DFT results

| compound | symmetry | case | theory | remark | result | measured |
|---|---|---|---|---|---|---|
| Al-Ti-In compound Al$_{3}$Ti$_{3}$In$_{2}$ | Amm2 | same cell size and shape as Mg$_{3}$Ti$_{3}$In$_{2}$ | DFT-r2SCAN | - | density of states within about 0.2 eV of the Fermi energy 0.796 states/eV per atom; spin polarisation in the vicinity of the Fermi level -3.93 %; highest spin magnetic moment among all atomic sites 0.641 Bohr magnetons | - |
| Ti-W-Pd compound Ti$_{3}$WPd$_{2}$ | Cmmm | at 4.5 GPa | WC | - | density of states within about 0.2 eV of the Fermi energy 0.942 states/eV per atom | - |
| Pd-Cu compound PdCu$_{2}$ | C2/m | +1.2% uniaxial deformation along [100] | r²SCAN+D3(BJ)-ATM | - | density of states within about 0.2 eV of the Fermi energy 0.319 states/eV per atom; strain energy 0.442 meV per atom; uniaxial stress (tension positive) 1.034 GPa | - |
| zirconium tin telluride (ZrSn$_{2}$Te$_{6}$) | C2/m | - | optB86b-vdW | - | density of states within about 0.2 eV of the Fermi energy 0.646 states/eV per atom | - |
| CaHfSb | P4/nmm | - | rMS-RPBEl | - | density of states within about 0.2 eV of the Fermi energy 0.346 states/eV per atom | - |
| molybdenum germanide (MoGe) | Cmcm | same cell size and shape as MoSi | mBEEF | - | density of states within about 0.2 eV of the Fermi energy 0.487 states/eV per atom; average band velocity magnitude at E$_{F}$ 3.742 10⁵ m/s | - |
| rhombohedral Sb | - | biaxially strained by +3% in the (10$\bar{1}$0) plane, cell otherwise fixed | DFT-PBEsol | - | density of states within about 0.2 eV of the Fermi energy 0.070 states/eV per atom; strain energy 16.04 meV per atom; direction-averaged in-plane stress σ$_{ip}$ (positive for tension) 2.635 GPa | - |
| Hf-Zn-In compound Hf$_{3}$Zn$_{2}$In | P4/mmm | +1% uniaxial deformation along [001] | OFR2 | - | density of states within about 0.2 eV of the Fermi energy 0.735 states/eV per atom | - |
| Eu-Ag-Al compound Eu$_{2}$Ag$_{2}$Al | Immm | - | DFT-HSE06 | - | density of states within about 0.2 eV of the Fermi energy 0.465 states/eV per atom; spin polarisation in the vicinity of the Fermi level -6.17 %; highest spin magnetic moment among all atomic sites 7.021 Bohr magnetons | - |
| Au-In-Sn compound Au$_{6}$InSn | P$\bar{6}$m2 | - | r²SCAN+SOC | - | density of states within about 0.2 eV of the Fermi energy 0.339 states/eV per atom | - |
| MoNiAl2 | P4/mmm | - | optB88-vdW | - | density of states within about 0.2 eV of the Fermi energy 0.625 states/eV per atom; average band velocity magnitude at E$_{F}$ 2.502 10⁵ m/s | - |
| strontium copper germanide (SrCuGe$_{2}$) | R$\bar{3}$m | - | DFT-r2SCAN | - | density of states within about 0.2 eV of the Fermi energy 0.280 states/eV per atom; average band velocity magnitude at E$_{F}$ 7.587 10⁵ m/s; intraband plasma frequency ω$_{p}$ (isotropic average) 4.568 eV; in-plane Drude plasma frequency 4.885 eV; intraband plasma frequency ω$_{p}$ (E ∥ c) 3.858 eV; ⟨ρλ⟩ (orientational average) 19.18 10⁻¹⁶ Ω m² | - |
| Ag$_{3}$AuIn$_{2}$La$_{2}$Mg$_{2}$ | C2 | same cell size and shape as Mg$_{2}$La$_{2}$Ag$_{3}$AuAl$_{2}$ | r²SCAN+SOC | - | density of states within about 0.2 eV of the Fermi energy 0.672 states/eV per atom | - |
| In-Sn compound In$_{7}$Sn$_{2}$ | P$\bar{3}$1m | -0.8% (11$\bar{2}$0) biaxial strain | DFT-PBEsol | doubtful | density of states within about 0.2 eV of the Fermi energy 0.450 states/eV per atom | - |
| inverse Heusler FeGaMn$_{2}$ | F$\bar{4}$3m | -1% (001) biaxial strain | DFT (LDA) | doubtful | density of states within about 0.2 eV of the Fermi energy 1.035 states/eV per atom; average band velocity magnitude at E$_{F}$ 1.261 10⁵ m/s; spin polarisation in the vicinity of the Fermi level 85.84 %; highest spin magnetic moment among all atomic sites 2.565 Bohr magnetons | - |
| Hg-Sn compound HgSn | Pm$\bar{3}$m | - | DFT (LDA) | - | density of states within about 0.2 eV of the Fermi energy 0.421 states/eV per atom; average band velocity magnitude at E$_{F}$ 13.31 10⁵ m/s | - |
| SSe$_{2}$Sn$_{2}$Te | P3m1 | - | rev-vdW-DF2 | - | density of states within about 0.2 eV of the Fermi energy 0.269 states/eV per atom | - |
| Ta-Au-Al compound TaAuAl | P4/nmm | - | rMS-RPBEl | - | density of states within about 0.2 eV of the Fermi energy 0.476 states/eV per atom | - |
| Zr4SiC2P | P-6m2 | - | MS-PBEl | - | density of states within about 0.2 eV of the Fermi energy 0.332 states/eV per atom | - |
| Cu-Al compound Cu$_{2}$Al$_{3}$ | P$\bar{3}$m1 | - | DFT-HSE06 | - | density of states within about 0.2 eV of the Fermi energy 0.201 states/eV per atom | - |
| L10 FePt | - | at 12 GPa | SCAN | - | density of states within about 0.2 eV of the Fermi energy 0.543 states/eV per atom; average band velocity magnitude at E$_{F}$ 5.988 10⁵ m/s; spin polarisation in the vicinity of the Fermi level -47.29 %; highest spin magnetic moment among all atomic sites 3.157 Bohr magnetons | FePt (P4/mmm): ordered moment = 2.8 μB (for Fe, by neutron diffraction, on a bulk sample) |
| AsBi$_{2}$SbY$_{4}$ | P2/m | - | DFT-PBEsol | - | density of states within about 0.2 eV of the Fermi energy 0.158 states/eV per atom; G$_{VRH}$ 38.23 GPa; VRH-averaged elastic modulus E 96.15 GPa; Hill-averaged Poisson ratio 0.258; v$_{L}$ (polycrystal) 4.047 km s⁻¹; polycrystalline transverse sound velocity 2.312 km s⁻¹ | - |
| Co-Zn compound CoZn | Pm$\bar{3}$m | - | AM05 | - | density of states within about 0.2 eV of the Fermi energy 1.449 states/eV per atom; average band velocity magnitude at E$_{F}$ 2.107 10⁵ m/s; spin polarisation in the vicinity of the Fermi level -79.18 %; G$_{VRH}$ 84.73 GPa; VRH-averaged elastic modulus E 223.3 GPa; elastic constant C$_{11}$ 242.1 GPa | - |
| lanthanum iron germanide (LaFe$_{2}$Ge$_{2}$) | I4/mmm | +1.6% uniaxial deformation along [100] | TASK | - | density of states within about 0.2 eV of the Fermi energy 0.623 states/eV per atom | - |
| CN$_{2}$TiV$_{2}$ | Cm | - | DFT-HSE06 | - | density of states within about 0.2 eV of the Fermi energy 0.234 states/eV per atom | - |
| tantalum tungsten vanadium phosphide (Ta$_{2}$WVP$_{4}$) | P$\bar{6}$m2 | - | DFT-r2SCAN | - | density of states within about 0.2 eV of the Fermi energy 0.353 states/eV per atom | - |
| Ba$_{2}$F$_{2}$FeO$_{2}$ | I4/mmm | - | r²SCAN-L | - | density of states within about 0.2 eV of the Fermi energy 0.266 states/eV per atom; spin polarisation in the vicinity of the Fermi level -75.66 %; highest spin magnetic moment among all atomic sites 3.315 Bohr magnetons | - |
| tin indium oxide (Sn$_{3}$InO) | Pm$\bar{3}$m | biaxially strained by +2% in the (001) plane, cell otherwise fixed | GAM | - | density of states within about 0.2 eV of the Fermi energy 0.393 states/eV per atom; strain energy 5.502 meV per atom; direction-averaged in-plane stress σ$_{ip}$ (positive for tension) 2.021 GPa | - |
| Rh-Zn-Cu compound RhZnCu$_{4}$ | F$\bar{4}$3m | same cell size and shape as RhAuCu$_{4}$ | DFT-r2SCAN | - | density of states within about 0.2 eV of the Fermi energy 0.459 states/eV per atom; intraband plasma frequency ω$_{p}$ (isotropic average) 5.005 eV; ⟨ρλ⟩ (orientational average) 10.58 10⁻¹⁶ Ω m² | - |
| GaAl3SeTe5 | Pm | - | rVV10 | - | density of states within about 0.2 eV of the Fermi energy 0.071 states/eV per atom | - |
| hafnium aluminum silicide (HfAlSi) | Fdd2 | - | DFT-r2SCAN | - | density of states within about 0.2 eV of the Fermi energy 0.621 states/eV per atom; intraband plasma frequency ω$_{p}$ (isotropic average) 5.352 eV; ⟨ρλ⟩ (orientational average) 10.28 10⁻¹⁶ Ω m² | - |
| GeSi$_{4}$Sn$_{3}$ | P2 | -1.2% uniaxial deformation along [001] | AM05 | - | density of states within about 0.2 eV of the Fermi energy 0.036 states/eV per atom; strain energy 0.863 meV per atom; uniaxial stress (tension positive) -0.878 GPa | - |